Q: What does r²SCAN give for Zn2SSe (P4/nmm)?
A: The volume is 17.6 A^3/atom.

As measured, unstrained SnO2 (P42/mnm) has a volume of 11.92 Å³/atom (diffraction).
Q: What does PET-OMat-S (machine-learned potential) give for rutile stannic oxide (P42/mnm) (-3% biaxial strain in the (001) plane)?
A: The volume is 12.2 A^3/atom.

Task: estimate the optB88-vdW result for TiAlAs (Fdd2) (+3.6% biaxial strain in the (001) plane).
Answer: volume 17.1 A^3/atom

Q: What does PBE give for TiWN (P3m1) (-3% uniaxial strain along [0001])?
A: The volume is 12.1 A^3/atom.

Q: What does PBE give for ScGaN2 (P3m1)?
A: The volume is 13.2 A^3/atom.